Calculated properties

rev-vdW-DF2 gives sodium chromite (#12) a net magnetization of 0.00 μ_B/atom.

vdW-DF2 gives MoVS3Se (P3m1) (+1.5% uniaxial strain along [1-100]) a D(E) averaged from about 0.2 eV below to about 0.2 eV above E_F of 0.181 states/eV per atom, a near-E_F spin polarization of -51.68 % and a largest atomic spin magnetic moment of 0.936 μ_B.

DFT (PBEsol) predicts that InGa2AlO6 (Cm) (remark: doubtful) has a directionally averaged hole effective mass (harmonic mean) of 3.823 m_e.

In experiments on ZrRu (Pm-3m), the volume is 17.21 Å³/atom (diffraction). revPBE gives CsCl-type ZrRu an average volume per atom of 17.7 Å³/atom.

DFT (PBE) gives Cu1 S2 V1 (#164) (remark: not the ground state) an average volume per atom of 15.3 Å³/atom.

r2SCAN meta-GGA gives Hf1 Si8 Ta2 Ti1 (#6) ((001) in-plane biaxial strain of -2.4%) an average volume per atom of 14.6 Å³/atom.

As measured, unstrained In2O3 (R-3c) has a volume of 12.61 Å³/atom (diffraction). CHGNet 0.3.0+D3(BJ) (machine-learned potential) gives Rh2O3(II)-type indium(III) oxide (under uniaxial strain of -3.6% in the [001] direction) an average volume per atom of 12.4 Å³/atom.

HSE06 hybrid DFT gives a 2D slab of S1 Se1 Sn1 (in-plane ε_xx = ε_yy = +3%) a calculated minimum direct energy gap of 2.184 eV.